Computed values

Sn2ScLiO6 (R3) (-1.2% uniaxial strain along [0001]) was studied in HSE, where its mean lateral strain ε_lat equals 0.299 %.
MnGa2S4 (I-4) (-3% biaxial strain in the (001) plane) was studied in rVV10+U, where its net magnetization equals 0.71 μB/atom.
TiCu2Ag2Se4 (I-42m) was studied in r²SCAN, where its lowest zone-centre optic mode frequency (negative when imaginary) equals 43.26 1/cm.
Mo6NbTa (Amm2) was studied in AM05, where its electronic DOS in a window of about ±0.2 eV centered on the Fermi energy equals 0.511 states/eV per atom.
Within PET-OMat-S (machine-learned potential), AgCo2Zr2 (Immm) is found to have a bulk modulus B of 135 GPa.
Within rev-vdW-DF2, SiSbH (R3m) is found to have a cell volume per atom of 23.1 Å^3/atom.
Within GGA-PBEsol, ZnBaSi (P6_3/mmc) is found to have a ρλ along the c-axis of 83.36 10⁻¹⁶ Ω m².
CO2 (P4_2/mnm) was studied in PBEsol+D3(BJ), where its cell volume per atom equals 13.3 Å^3/atom. As measured, CO2 (Pa-3) has a volume of 14.82 Å³/atom (150 K, diffraction).
Within MACE-MPA-0 (machine-learned potential), Mo3WN4 (P-3m1) is found to have a cell volume per atom of 9.9 Å^3/atom.
Zn3CdSe2Te2 (R3m) (+0.75% uniaxial strain along [11-20]) was studied in Stillinger-Weber (force field), where its cell volume per atom equals 26.7 Å^3/atom.
Within DFT-LDA, PbSn2Si (P3m1) (at 1.5 GPa) is found to have an electronic DOS in a window of about ±0.2 eV centered on the Fermi energy of 0.142 states/eV per atom.
As2SeSCl2 (Pm) was studied in HSE06+D3(BJ) (remark: doubtful: the cell and its end members may not have kept one structure), where its mixing energy relative to AsSCl and AsSeCl in the P21/m structure equals 3.040 meV atom⁻¹.
Within GGA-PBEsol, AlTeS (Cmcm) (at 4.5 GPa) is found to have an electronic DOS in a window of about ±0.2 eV centered on the Fermi energy of 0.263 states/eV per atom.
CaLi2Na2P2 (R-3m) was studied in PET-MAD-S 1.6 (machine-learned potential), where its polycrystalline shear modulus in the Voigt-Reuss-Hill approximation equals 31.79 GPa, its Young's modulus (Voigt–Reuss–Hill average) equals 74.50 GPa, its C11 equals 95.08 GPa, its C12 equals 19.29 GPa, its C13 equals 17.36 GPa and its C33 equals 54.18 GPa.
Al2Ba2Se5 (P-3m1) was studied in DFT-LDA, where its lowest zone-centre optic mode frequency (negative when imaginary) equals 44.37 1/cm.
BiSb3Se6 (Cm) was studied in PET-OMAD-S+D3(BJ) (machine-learned potential), where its polycrystalline shear modulus in the Voigt-Reuss-Hill approximation equals 16.51 GPa, its Young's modulus (Voigt–Reuss–Hill average) equals 44.08 GPa and its Voigt-Reuss-Hill Poisson ratio ν_VRH equals 0.335.